Calculated properties

formula	space group	system	method	remark	result	experiment
GaIn2Sb3	I-4m2, No. 119	-	PET-OMAD-S (machine-learned potential)	-	c44 29.81 GPa; VRH Poisson's ratio 0.286; calculated Vickers hardness (empirical relation) 3.342 GPa; isotropic aggregate VP 3.612 km s⁻¹; isotropic aggregate VS 1.978 km s⁻¹; ΘD (elastic) 205.7 K	-
BaSr3	Fm-3m, No. 225	-	DFT-PBEsol	-	compression modulus 12 GPa	-
EuGe2-type calcium disilicide	P-3m1, No. 164	-	DFT-PBEsol	-	atomic volume 20.8 Å^3/atom	volume = 22.25 Å³/atom (diffraction)
barium monosilicide (BaSi)	Cmcm, No. 63	-	DFT-PBEsol	-	compression modulus 36 GPa	-
As4Li4MgZn3	P-43m, No. 215	-	PET-OMAD-S (machine-learned potential)	-	compression modulus 54 GPa	-
beta-trilithium nitride	P6_3/mmc, No. 194	-	DFT-PBEsol	-	theoretical electronic band gap 1.20 eV	Li3N (P6/mmm): band gap = 2.2 eV (300 K)
molybdenum (Mo)	Im-3m, No. 229	under +3% shear between [001] and [110]	DFT-PBEsol	-	ρ(300 K) 5.3 μΩ cm	unstrained Mo (Im-3m): resistivity = 5 μΩ cm
body-centered cubic vanadium metal	-	-	DFT-PBEsol	-	near-Fermi-level density of states (DOS, window half-width ≈ 0.2 eV) 1.707 states/eV per atom; average vF 4.105 10⁵ m/s	-
zinc silicon nitride (ZnSiN2)	P3m1, No. 156	-	DFT-PBEsol	doubtful	εs 10.5	-
zincblende cadmium(II) telluride	-	-	revTPSS	-	atomic volume 35.3 Å^3/atom	volume = 34.01 Å³/atom (diffraction)
D022-Ga3Ti	I4/mmm, No. 139	-	SevenNet-l3i5 (machine-learned potential)	-	atomic volume 15.9 Å^3/atom	volume = 15.67 Å³/atom (diffraction)
3R-silver indium oxide	-	(0001)-plane biaxial strain: +1.2%	PBE+D3	doubtful	hole effective mass (harmonic mean over directions) 1.427 m₀	-
zincblende zinc telluride	-	(110)-plane biaxial strain: -1.5%	GW (G0W0 from PBE)	-	theoretical electronic band gap 2.28 eV	unstrained ZnTe (F-43m): band gap = 2.26 eV
marcasite-type As2Os	-	-	rSCAN	-	atomic volume 17.1 Å^3/atom	volume = 16.66 Å³/atom (298 K, diffraction)
LaScInN3	I4mm	-	PET-MAD-S 1.6 (machine-learned potential)	-	c44 62.57 GPa; VRH Poisson's ratio 0.283; isotropic aggregate VP 5.901 km s⁻¹; isotropic aggregate VS 3.245 km s⁻¹; ΘD (elastic) 441.9 K	-
CdPb2S3	P-3m1, No. 164	-	DFT-PBEsol	without LO-TO splitting	highest Γ-point phonon frequency 244 cm-1	-
magnesium monoxide (MgO)	Fm-3m, No. 225	(111)-plane biaxial strain: -1%	SCAN	-	theoretical electronic band gap 5.77 eV	unstrained MgO (Fm-3m): band gap = 7.8 eV
ditantalum silicide (Ta2Si)	I4/mcm, No. 140	(110)-plane biaxial strain: +3%	DFT-PBEsol	-	near-Fermi-level density of states (DOS, window half-width ≈ 0.2 eV) 0.571 states/eV per atom; directionally averaged bare plasma frequency 3.372 eV; directionally averaged resistivity–mean free path product 16.88 10⁻¹⁶ Ω m²; strain-induced change in total energy 35.34 meV atom⁻¹; half-trace of the in-plane stress tensor (compression negative) 11.35 GPa	-
hcp elemental cadmium	-	-	DFT-PBEsol	without LO-TO splitting	highest Γ-point phonon frequency 104 cm-1	-
InGaAlP3	P3m1	-	DFT-PBEsol	doubtful	εs 12.5	-
HfN4Nb2Zr	P-6m2, No. 187	fixed HfTaNb2N4 cell	DFT-PBEsol	-	phonon resistivity ρph perpendicular to c at T = 300 K 26.91 μΩ cm; c-axis resistivity due to electron-phonon scattering at 300 K 15.24 μΩ cm; electron-phonon interaction constant lambda 0.381; electron mean free path (EMFP) at 300 K 6.996 nm	-
tantalum(III) nitride (TaN)	P6_3/mmc, No. 194	-	DFT-PBE	-	formation energy per atom -0.92 eV per atom	TaN (B35 type, P6/mmm): formation enthalpy = -59 kcal/mol (298 K)
RbS2Y	R-3m, No. 166	-	DFT-PBEsol	-	compression modulus 47 GPa	-
B2 HfRu	-	-	DFT-PBE	-	c44 79.67 GPa; VRH Poisson's ratio 0.287; isotropic aggregate VP 4.912 km s⁻¹; isotropic aggregate VS 2.685 km s⁻¹; ΘD (elastic) 346.1 K; directionally averaged bare plasma frequency 4.397 eV	-